Computed values

According to HSE06, the Cd_{Al} defect (site 3 of 3) in Al3LuN4 (P3m1) (with 8.33% cadmium) (remark: doubtful) has a calculated largest spacing between adjacent energy levels near the Fermi level of 2.768 eV, a total magnetization of the cell of 1 μ_B and a largest on-site spin moment of 0.235 μ_B.
According to rev-vdW-DF2, the Se_{S}[0] defect (site 1 of 2) in Ge2SSe (Pmn21) (32 atoms per supercell) (remark: doubtful: the k-points may have missed a band edge, or a crossing of bands) has a calculated largest spacing between adjacent energy levels near the Fermi level of 0.980 eV and a calculated gap between the highest occupied and lowest unoccupied levels of 0.980 eV. As measured, undoped Ge2SSe (alloy, Pnma) has a band gap of 1.28 eV (optical absorption).
According to r2SCAN+rVV10, a neutral Te vacancy (site 4 of 6) in Mo4SSeTe6 (Pm) (24-atom cell) has a calculated largest spacing between adjacent energy levels near the Fermi level of 0.251 eV and a calculated gap between the highest occupied and lowest unoccupied levels of 0.251 eV.
According to LDA, B2AlAsSb2 (P3m1) has a calculated largest spacing between adjacent energy levels near the Fermi level of 0.604 eV and a calculated gap between the highest occupied and lowest unoccupied levels of 0.604 eV.
At the r2SCAN level, HfSiC2 (P63mc) (biaxially strained by +0.8% in the ordered crystal's own (0001) plane) shows a calculated largest spacing between adjacent energy levels near the Fermi level of 1.415 eV and a calculated gap between the highest occupied and lowest unoccupied levels of 1.415 eV.
At the HSE06@PBE level, the Hf_{i}[0] defect in hafnium zirconate (P-4m2) (24 atoms per supercell) shows a calculated largest spacing between adjacent energy levels near the Fermi level of 3.344 eV and a calculated gap between the highest occupied and lowest unoccupied levels of 1.160 eV.
According to HSE06, ZnBeS2 (P3m1) (-3% biaxial strain in the (0001) plane) has a calculated largest spacing between adjacent energy levels near the Fermi level of 4.110 eV and a calculated gap between the highest occupied and lowest unoccupied levels of 4.110 eV.
According to r2SCAN+D3(BJ), O substituting for N in willemite-II Si3N4 (I-43d) (1 in 16) has a calculated largest spacing between adjacent energy levels near the Fermi level of 4.498 eV and a calculated gap between the highest occupied and lowest unoccupied levels of 0.000 eV. In experiments on undoped Si3N4 (amorphous), the band gap is 5.0 eV (approximate value).
At the PBEsol level, the Ba_{K} defect in MnK2S2 (Ibam) (with 25% barium) shows a calculated largest spacing between adjacent energy levels near the Fermi level of 0.330 eV and a calculated gap between the highest occupied and lowest unoccupied levels of 0.151 eV.
At the PBE level, the C_{Ge}[0] defect in a sheet of germanium carbide (32 atoms per supercell) shows a calculated largest spacing between adjacent energy levels near the Fermi level of 1.657 eV and a calculated gap between the highest occupied and lowest unoccupied levels of 1.657 eV.
According to PBEsol, Zn3S2Se (P3m1) has a calculated largest spacing between adjacent energy levels near the Fermi level of 1.481 eV and a calculated gap between the highest occupied and lowest unoccupied levels of 1.481 eV.
According to HSEsol, the V_{Pb}[0] defect in Pb2SSe (R-3m) (28 atoms per supercell) has a calculated largest spacing between adjacent energy levels near the Fermi level of 1.127 eV and a calculated gap between the highest occupied and lowest unoccupied levels of 0.000 eV. Measurements on undoped PbS0.5Se0.5 (alloy, Fm-3m) find a band gap of 0.33 eV (300 K).
According to r2SCAN, the Sb_{Sn} defect (site 1 of 2) in Sn3HfO8 (Cmmm) (1/6 substitution) has a calculated largest spacing between adjacent energy levels near the Fermi level of 1.921 eV and a calculated gap between the highest occupied and lowest unoccupied levels of 0.000 eV.
According to HSE06, a neutral O vacancy (3-fold site) in a sheet of HAlO2 (32-atom cell) has a calculated largest spacing between adjacent energy levels near the Fermi level of 5.909 eV and a calculated gap between the highest occupied and lowest unoccupied levels of 5.909 eV.
According to PBE0@PBE, a neutral O interstitial in GeSi4 (C2) (30-atom cell) has a calculated largest spacing between adjacent energy levels near the Fermi level of 1.806 eV and a calculated gap between the highest occupied and lowest unoccupied levels of 1.806 eV. In experiments on Si0.8Ge0.2 (alloy, amorphous), the optical gap is 1.62 eV (film, hydrogenated (a-Si1-xGex:H), glow discharge).
According to HSE06@PBE, beta-trigermanium tetranitride (P63/m) has a calculated largest spacing between adjacent energy levels near the Fermi level of 3.431 eV and a calculated gap between the highest occupied and lowest unoccupied levels of 3.431 eV.
At the LAK level, the As_{S} defect (next to 6 Ge) in a sheet of Sc2Ge2S5 (with 20% arsenic) shows a calculated largest spacing between adjacent energy levels near the Fermi level of 0.246 eV and a calculated gap between the highest occupied and lowest unoccupied levels of 0.000 eV.
At the HSE06 level, AlGaInScS6 (R3) shows a calculated largest spacing between adjacent energy levels near the Fermi level of 2.284 eV and a calculated gap between the highest occupied and lowest unoccupied levels of 2.284 eV.
At the LDA level, the N_{Se} defect (site 3 of 4) in ZnMgSe2 (Cm) (with 6.25% nitrogen) shows a calculated largest spacing between adjacent energy levels near the Fermi level of 1.497 eV and a calculated gap between the highest occupied and lowest unoccupied levels of 0.000 eV.
At the PBE level, the S_{N} defect (site 5 of 6) in Al2Ga3InN6 (P3m1) (1/18 substitution) shows a calculated largest spacing between adjacent energy levels near the Fermi level of 0.650 eV and a calculated gap between the highest occupied and lowest unoccupied levels of 0.000 eV.
At the PBE level, a neutral N vacancy (site 1 of 6) in GaAl2N3 (P3m1) (48-atom cell) shows a calculated largest spacing between adjacent energy levels near the Fermi level of 1.855 eV and a calculated gap between the highest occupied and lowest unoccupied levels of 0.000 eV. Experimentally, GaAl2N3 (alloy, P63mc) has a band gap of 4.87 eV (film, optical transmittance and reflectance).
According to r2SCAN, Ga3InN4 (P3m1) has a calculated largest spacing between adjacent energy levels near the Fermi level of 1.043 eV and a calculated gap between the highest occupied and lowest unoccupied levels of 1.043 eV. As measured, Ga3InN4 (alloy, P63mc) has a band gap of 2.55 eV (film, 105 nm, 295 K, optical transmission).
At the PBE level, the V_{O}[0] defect (3-fold site) in Al2GaInO6 (R3) (40 atoms per supercell) shows a calculated largest spacing between adjacent energy levels near the Fermi level of 2.316 eV and a calculated gap between the highest occupied and lowest unoccupied levels of 2.316 eV.
At the LDA level, the Si_{P} defect (site 2 of 2) in Al4P2AsSb (Pm) (with 12.5% silicon) shows a calculated largest spacing between adjacent energy levels near the Fermi level of 0.628 eV and a calculated gap between the highest occupied and lowest unoccupied levels of 0.000 eV.